First-principles data

crystal & symmetry & case & theory & remark & result & measured \\
\hline
SnGe3O8 & Immm & -0.8% uniaxial strain along [010] & PBEsol & - & electron band mass 0.21 mₑ & - \\
damiaoite (In$_2$Pt) & - & - & r²SCAN & - & atomic volume 22 Å³/atom & volume = 21.48 Å³/atom (diffraction) \\
AlGaInAs$_3$ & #44 & - & PBEsol & - & calculated E$_g$ 0.4 eV & - \\
Ni$_5$PtFe$_2$ & #47 & -3.6% equibiaxial strain in (100) & PBEsol & - & mean density of states in a window of roughly ±0.2 eV centred on E$_F$ 0.833 states/eV per atom; DOS spin polarization near E$_F$ -57.38 %; largest on-site spin moment 2.853 Bohr magnetons; average in-plane stress (σ$_{xx}$ + σ$_{yy}$)/2 (tensile > 0) -13.64 GPa & - \\
Sn$_2$GeS$_3$ & #164 & - & PBEsol & - & E$_f$ -0.5 eV/atom & - \\
TaAs & #225 & - & r²SCAN & - & mean density of states in a window of roughly ±0.2 eV centred on E$_F$ 0.766 states/eV per atom; average electron speed at the Fermi level 6.500 10⁵ m/s; relative total energy (I41md phase taken as zero) 594.0 meV/atom & - \\
Nb$_2$LiRbO$_6$ & #146 & - & PBE & - & atomic volume 17 Å³/atom & - \\
CuAu-type PtNi & - & - & EAM (force field) & - & atomic volume 13 Å³/atom & - \\
α-Ta & - & - & MACE-MPA-0 (machine-learned potential) & - & Hill-averaged shear modulus G$_H$ 34.27 GPa; Young's modulus (Voigt–Reuss–Hill average) 97.34 GPa; c$_{11}$ 240.6 GPa; c$_{12}$ 184.0 GPa; c$_{44}$ 38.95 GPa & shear modulus = 69.2 GPa (bcc, polycrystal, 298 K), Young's modulus = 186 GPa (wire), C11 = 267 GPa (bcc), C12 = 157 GPa (bcc), C44 = 82 GPa (bcc) \\
In$_4$PSb$_3$ & #8 & +1.6% equibiaxial strain in (010) & PBEsol & - & atomic volume 33 Å³/atom & - \\
Pd$_2$Pt$_2$GeSi$_3$ & #6 & +2% equibiaxial strain in (001) & PBEsol & - & longest Pt bond length in the first coordination shell 3.042 Å; strain along the (001) plane normal -1.989 % & - \\
Ni5Si3 & Cmmm & - & PBE & doubtful: it includes the strain energy of another functional's geometry & E$_f$ -0.5 eV/atom & - \\
cubic K2WAgI6 & Fm-3m & same cell size and shape as K2WAgBr6 & PBEsol & - & mean density of states in a window of roughly ±0.2 eV centred on E$_F$ 0.722 states/eV per atom & - \\
Ge4NH4I & - & sheet & HSE06@PBE & doubtful & CBM depth below vacuum 3.1 eV & - \\
AlNO4 & I-4 & - & LDA & - & calculated E$_g$^dir 6.256 eV & - \\
TiNbBa$_2$O$_6$ & #123 & -1% equibiaxial strain in (110) & PET-OMAD-S (machine-learned potential) & - & atomic volume 13 Å³/atom & - \\
Na2CoV2O7 & P-421m & - & PBE+U & - & a-axis length 8.389 Å; c lattice constant 5.206 Å & - \\
AuCu$_2$ & #194 & at a pressure of 6 GPa & PBEsol & - & mean density of states in a window of roughly ±0.2 eV centred on E$_F$ 0.271 states/eV per atom & - \\
SiSSe & #156 & keeping the GeSSe lattice & r2SCAN+rVV10 & - & electron band mass 0.37 mₑ & - \\
2H-WSSe & - & (0001)-plane biaxial strain: +2%, cell clamped out of plane & r2SCAN+D3(BJ) & - & average nearest-neighbor distance 2.464 Å; smallest first-neighbour distance of selenium 2.538 Å; longest Se bond length in the first coordination shell 2.538 Å & - \\
NiCoRu & #156 & (0001)-plane biaxial strain: +3%, cell clamped out of plane & PBEsol & doubtful & magnetic moment per atom 0.6 μ_B/atom & - \\
PdCoTe$_4$ & #10 & -1.6% equibiaxial strain in (001) & r²SCAN & - & calculated E$_g$ 0.0 eV & - \\
MnLiAs & #129 & - & PBEsol & - & magnetic moment per atom 0.5 μ_B/atom & - \\
alpha-quartz GeO$_2$ & #152 & - & HSE06@PBE & - & calculated E$_g$ 5.3 eV & band gap = 6.6 eV (hexagonal, quartz type) \\
Al$_2$Zn$_3$Pt$_3$ & #160 & - & PBEsol & - & atomic volume 16 Å³/atom & - \\
SiC & R3m & at 9 GPa & BLYP & - & mean density of states in a window of roughly ±0.2 eV centred on E$_F$ 0.138 states/eV per atom & - \\
GaCo & #221 & keeping the CoFe lattice & PBEsol & - & mean density of states in a window of roughly ±0.2 eV centred on E$_F$ 0.487 states/eV per atom; average electron speed at the Fermi level 3.050 10⁵ m/s; largest on-site spin moment 0.000 Bohr magnetons & - \\
BiAgLi$_2$ & #216 & under uniaxial strain of +1% in the [001] direction & r²SCAN & - & mass density 7.041 g/cm3; average nearest-neighbor distance 2.937 Å; smallest first-neighbour distance of silver 2.937 Å; longest Ag bond length in the first coordination shell 2.937 Å; avg. transverse strain ε$_T$ -0.460 % & - \\
cubic perovskite PbSnO3 & Pm-3m & - & r²SCAN & - & Hill-averaged shear modulus G$_H$ 92.82 GPa; Young's modulus (Voigt–Reuss–Hill average) 235.8 GPa; c$_{11}$ 305.5 GPa; c$_{12}$ 104.1 GPa; c$_{44}$ 87.93 GPa & - \\
zinc-blende CdTe & F-43m & -1% uniaxial strain along [001] & r²SCAN & - & atomic volume 35 Å³/atom & unstrained CdTe (F-43m): volume = 34.01 Å³/atom (diffraction) \\
Na2S3 & Cmc21 & - & PET-MAD-S 1.6 (machine-learned potential) & - & E$_f$ -0.8 eV/atom & Na2S3 (phase not stated): formation enthalpy = -103.4 kcal/mol (298 K) \\
Ni$_4$GeS$_8$ & #216 & - & RPBE & doubtful: it includes the strain energy of another functional's geometry & E$_f$ -0.1 eV/atom & - \\